Computed values

With SevenNet-0 (machine-learned potential), we obtain for CuC$_2$N$_3$ [#62] (+1% biaxial strain in the (001) plane) (remark: doubtful: it relaxed to a cell whose proportions differ from the given one's by over 8%) a cell volume per atom of 17.2 Å3/atom.
With PBEsol, we obtain for Zn$_2$SnHfO$_6$ [#146] a cell volume per atom of 11.4 Å3/atom.
With PBEsol, we obtain for Mg$_4$Sn$_2$S$_3$Se$_3$ [#8] a cell volume per atom of 21.1 Å3/atom.
With N12, we obtain for BeCu$_3$Te$_4$ [#215] a cell volume per atom of 23.8 Å3/atom.
Calculations on C$_{10}$H$_{10}$F$_4$N$_2$Zn [#14] with HSE06+D3(BJ) yield a cell volume per atom of 9.8 Å3/atom.
Calculations on AgI$_3$ [#166] (at 4.5 GPa) with PBEsol yield a cell volume per atom of 32.3 Å3/atom.
Calculations on MgY$_2$S$_3$ [#164] with HSE03 yield a cell volume per atom of 20.0 Å3/atom.
Calculations on B$_2$AsBi [#160] with revPBE0 yield a cell volume per atom of 17.0 Å3/atom.
With PBEsol, we obtain for LN-type ZnSnO$_3$ (+0.75% biaxial strain in the (11-20) plane) a cell volume per atom of 11.4 Å3/atom.
Calculations on Sr2HfPtO6 [C2/m] (at 5 GPa) with PBEsol yield a cell volume per atom of 12.4 Å3/atom.
As measured, Cu2Se (F-43m) has a volume of 16.60 Å³/atom (diffraction). Calculations on Cu$_2$Se [#224] with WC yield a cell volume per atom of 22.5 Å3/atom.
With MACE-MPA-0 (machine-learned potential), we obtain for SrCaTi$_4$O$_{10}$ [#1] a cell volume per atom of 13.5 Å3/atom.
With PET-OMat-S (machine-learned potential), we obtain for Ge$_5$S$_2$Se$_2$Te [#160] a cell volume per atom of 23.6 Å3/atom.
Calculations on ordered W$_{0.75}$Mo$_{0.25}$S$_2$ [#44] with SevenNet-0+D3(BJ) (machine-learned potential) yield a cell volume per atom of 17.3 Å3/atom.
With HSE06, we obtain for Ag$_2$ZnSiTe$_4$ [#82] a cell volume per atom of 30.1 Å3/atom.
Calculations on NbCu$_3$ [#225] with PBEsol yield a cell volume per atom of 13.0 Å3/atom.